Calculated properties

Formula; Space group; Case; Method; Result; experimental value
TaPdPt; Ama2; -; r2SCAN; enthalpy of formation -0.67 eV atom⁻¹; -
YScSeS; R3m; -; PBE; "calculated density 4.87 g/cm³; energy above the lowest-energy combination of other phases 1 meV atom⁻¹; crystal binding energy relative to isolated atoms 5.33 eV atom⁻¹; total DOS at the Fermi energy 0.43 per eV per atom"; -
Ba2GaNbO6; Fm-3m; -; r2SCAN; computed bandgap energy 3.75 eV; -
NaMnO2; C2/c; -; HSE06; computed direct band gap 2.97 eV; -
Yb2MgI6; P-31m; -; r²SCAN+rVV10; volume 37.8 Å³/atom; -
Rb4CO2(C2O4)2; P2/m; -; r2SCAN; enthalpy of formation -1.60 eV atom⁻¹; -
YBi2O3Cl3; P2_1/m; -; r²SCAN+rVV10; energy above the lowest-energy combination of other phases -14 meV atom⁻¹; -
LiLuMo2O8; I-4; -; r2SCAN; "calculated density 5.89 g/cm³; energy above the lowest-energy combination of other phases 9 meV atom⁻¹; crystal binding energy relative to isolated atoms 5.91 eV atom⁻¹"; -
Co2B2O5; C2; double counting: following, kelvin: 600; PBEsol+DMFT at 600 K, paramagnetic; "paramagnetic bandgap Eg calculated with DMFT 4.8 eV; largest long-time local moment (z component, paramagnetic DMFT) 2.9 μ_B; largest single-axis instantaneous local moment from dynamical mean-field theory 2.90 μ_B"; -
Nb4Al; I4/mmm; -; r2SCAN; enthalpy of formation -0.16 eV atom⁻¹; -
MnSeO3; Pnma; -; r²SCAN+rVV10; "maximum altermagnetic splitting ΔE_max 0.05 eV; average altermagnetic spin splitting 0.010 eV; energy by which the lowest altermagnetic ordering is favored over its best non-AM competitor 5.1 meV per magnetic atom"; -
WMoF6; P2/c; -; r2SCAN; enthalpy of formation -2.40 eV atom⁻¹; -
Zr5CuSi3; P63/mcm; -; r2SCAN; total magnetic moment per atom 0.00 μ_B/atom; -
CsLiSO4; P31c; -; r2SCAN; total magnetic moment per atom 0.00 μ_B/atom; -
CaIr2B2; Fddd; -; r2SCAN; "modulus of elasticity in shear 65 GPa; Young's modulus E 174 GPa"; -
VW2Mo; Fm-3m; -; r2SCAN; volume 15.1 Å³/atom; -
AcOCl; P4/nmm; -; HSE06; computed bandgap energy 5.72 eV; -
RbCo2F7; P2/c; -; r²SCAN+U; "maximum on-site magnetic moment 3.09 μ_B; μ_0M_s 0.00 T; ferromagnetic stabilization energy relative to the lowest competing magnetic order -105 meV per magnetic atom"; -
CaO2; C2/c; -; r2SCAN; compression modulus 99 GPa; -
PbMnO3; Pnma; -; r2SCAN; "maximum on-site magnetic moment 2.40 μ_B; μ_0M_s 0.00 T; ferromagnetic stabilization energy relative to the lowest competing magnetic order -120 meV per magnetic atom"; -
Zr3V4Ge4; I4/mmm; -; a learned potential, on a structure that the potential relaxed and DFT didn't; "mean atomic volume of the structure optimised with a machine-learned potential and not with DFT 16.39 Å³/atom; ΔEf with both energy and relaxation from an ML potential instead of DFT -0.635 eV atom⁻¹; machine-learned force field energy above the hull of competing phases (MLFF-optimised geometry, not optimised by DFT) 41 meV atom⁻¹"; -
BaTi2O5; Pmmn; -; r2SCAN; "calculated density 4.32 g/cm³; crystal binding energy relative to isolated atoms 6.56 eV atom⁻¹"; BaTi2O5 (monoclinic, C2): density = 5.2 g/cm³ (single crystal)
wurtzite MnO; -; -; r²SCAN+rVV10; volume 12.7 Å³/atom; volume = 13.26 Å³/atom (diffraction)
TlInCl2; P21/m; -; r²SCAN+rVV10; enthalpy of formation -1.09 eV atom⁻¹; -
KNiSe2; R-3m; -; r²SCAN+rVV10; "calculated density 4.84 g/cm³; energy above the lowest-energy combination of other phases 100 meV atom⁻¹; crystal binding energy relative to isolated atoms 3.47 eV atom⁻¹; total DOS at the Fermi energy 0.55 per eV per atom"; -
MgZnMn2O4; Pm; -; r²SCAN+U; calculated density 4.36 g/cm³; -
Be3TaN3; P-6m2; -; PBE; enthalpy of formation -1.05 eV atom⁻¹; -
CaMn2Ge2; I4/mmm; -; r2SCAN; enthalpy of formation -0.52 eV atom⁻¹; -
KCoO2; I-42d; transition: Néel; r²SCAN linear response; "mean-field Néel temperature T_N from linear-response theory 1213 K; linear-response Curie–Weiss temperature ΘCW -1137 K; spin-wave bandwidth (linear response) 189 meV; magnon velocity from linear response 56.8 km s⁻¹"; -
B2O3; Cc; -; HSE06; volume 12.6 Å³/atom; B2O3 (P3121): volume = 9.05 Å³/atom (diffraction)
Sc2Pt3Ge2; Pbam; -; r2SCAN; enthalpy of formation -1.09 eV atom⁻¹; -
ZrCI; C2/m; -; r²SCAN+rVV10; "calculated density 6.00 g/cm³; energy above the lowest-energy combination of other phases 139 meV atom⁻¹; crystal binding energy relative to isolated atoms 5.87 eV atom⁻¹; total DOS at the Fermi energy 0.25 per eV per atom"; -